* LaIr2SnSi (space group I4mm): PBEsol mean atomic volume 19 Å³ per atom
* HgInGa4Se8 (space group P-42m): r2SCAN mean atomic volume 27 Å³ per atom
* Cd3ZnS3Te (space group P3m1), at 4 GPa: MS2 mean atomic volume 24 Å³ per atom
* epsilon1-tricopper germanide: PET-MAD-S 1.6 (machine-learned potential) mean atomic volume 12 Å³ per atom
* trigonal Zr2TiS4Se2 (space group No. 156), uniaxial strain ε = +2% along [11-20]: r2SCAN+D3(BJ) mean atomic volume 23 Å³ per atom
* hexagonal BTe3O3F15 (space group No. 176), ε_biax = +1.5% in the (0001) plane: r2SCAN+D3(BJ) mean atomic volume 15 Å³ per atom; vs experimental value: unstrained BTe3O3F15 (P63/m): volume 15.40 Å³/atom (diffraction)
* rhombohedral CsIF2 (space group No. 166): PBEsol mean atomic volume 32 Å³ per atom
* hexagonal tin monocarbide (space group No. 186), uniaxial strain ε = +1.6% along [11-20]: PBEsol mean atomic volume 16 Å³ per atom
* Fe3CoMnNi (space group P4mm), +1.6% biaxial strain in the (001) plane: MEAM (force field) mean atomic volume 12 Å³ per atom
* monoclinic BeZnSiGeAs4 (space group No. 5), chemically ordered, C2: PBEsol mean atomic volume 21 Å³ per atom
* tetragonal ScPtPd2 (space group No. 123): HSE06 mean atomic volume 16 Å³ per atom
* monoclinic C2H2Cl4 (space group No. 14), under 2 GPa pressure: r2SCAN+rVV10 mean atomic volume 15 Å³ per atom
* hexagonal EuHgPb (space group No. 186): HSE06 mean atomic volume 30 Å³ per atom
* Si4H8N2S2 (space group C2/c), -2% biaxial strain in the (100) plane: rVV10 mean atomic volume 13 Å³ per atom
* tetragonal CuGa3 (space group No. 136): r2SCAN mean atomic volume 17 Å³ per atom
* tetragonal Ti4RuAu (space group No. 123): r2SCAN mean atomic volume 16 Å³ per atom
* rhombohedral MgCd6S7 (space group No. 160): r2SCAN mean atomic volume 25 Å³ per atom
* rhombohedral Mg4Hg3Se3Te4 (space group No. 160): r2SCAN mean atomic volume 31 Å³ per atom
* tetragonal TiMoCo3Al3 (space group No. 115): PET-OMat-S (machine-learned potential) mean atomic volume 13 Å³ per atom
* rhombohedral Co3PO8 (space group No. 166), under 20 GPa pressure: PET-OMat-S (machine-learned potential) mean atomic volume 9 Å³ per atom
* tetragonal Ba4Hf3O10 (space group No. 139), uniaxial strain ε = -3% along [001]: PBEsol mean atomic volume 15 Å³ per atom
* cubic NbRu4Al (space group No. 216): HSE06 mean atomic volume 15 Å³ per atom
* tetragonal MgSc2Rh (space group No. 123): MACE-MPA-0 (machine-learned potential) mean atomic volume 20 Å³ per atom
* tetragonal KAlSe2 (space group No. 122), under 6 GPa pressure: LDA mean atomic volume 23 Å³ per atom
* orthorhombic CsKSb3 (space group No. 69): PBEsol mean atomic volume 41 Å³ per atom
* trigonal Ti3Si5C8 (space group No. 156), ε_biax = +1% in the (11-20) plane: r2SCAN mean atomic volume 12 Å³ per atom
* WCrPt6 (space group Pmm2): PET-OMat-S (machine-learned potential) mean atomic volume 15 Å³ per atom
* tetragonal Ca4Cu8PbGeAs6 (space group No. 121): r2SCAN mean atomic volume 18 Å³ per atom
* cubic LaNi4Ag (space group No. 216): HSE06 mean atomic volume 15 Å³ per atom
* tetragonal TaMoCo5Ni (space group No. 123): r2SCAN+rVV10 mean atomic volume 11 Å³ per atom
* orthorhombic Cu2Ga3Sn (space group No. 65): r2SCAN mean atomic volume 17 Å³ per atom
* orthorhombic FeCo3 (space group No. 59): SevenNet-l3i5 (machine-learned potential) mean atomic volume 11 Å³ per atom